Calculated properties

According to HSE06, MgTiTa₂O₈ (P2, no. 3) has a theoretical largest spacing between adjacent energy levels near the Fermi level of 4.444 eV and a theoretical highest occupied to lowest unoccupied eigenvalue gap of 4.444 eV.
In experiments on undoped WS2 (P63/mmc), the band gap is 1.35 eV (indirect). According to HSE06, Mo substituting for W in 2H-WS2 (P63/mmc) (under +2.4% of biaxial strain in the (0001) plane, 1 in 8) has a theoretical largest spacing between adjacent energy levels near the Fermi level of 1.235 eV and a theoretical highest occupied to lowest unoccupied eigenvalue gap of 1.235 eV.
When undoped PbTe (Fm-3m) is measured, the band gap is 0.29 eV (powder, diffuse reflectance). According to RPBE, a neutral Cu interstitial in rock-salt PbTe (Fm-3m) (32-atom cell) has a theoretical largest spacing between adjacent energy levels near the Fermi level of 0.601 eV and a theoretical highest occupied to lowest unoccupied eigenvalue gap of 0.000 eV.
According to LAK, an As atom occupying an O lattice site (As_O) (site 1 of 4) in SrZrNb₂O₈ (C2, no. 5) (12.5% As-doped) has a theoretical largest spacing between adjacent energy levels near the Fermi level of 1.043 eV and a theoretical highest occupied to lowest unoccupied eigenvalue gap of 0.000 eV.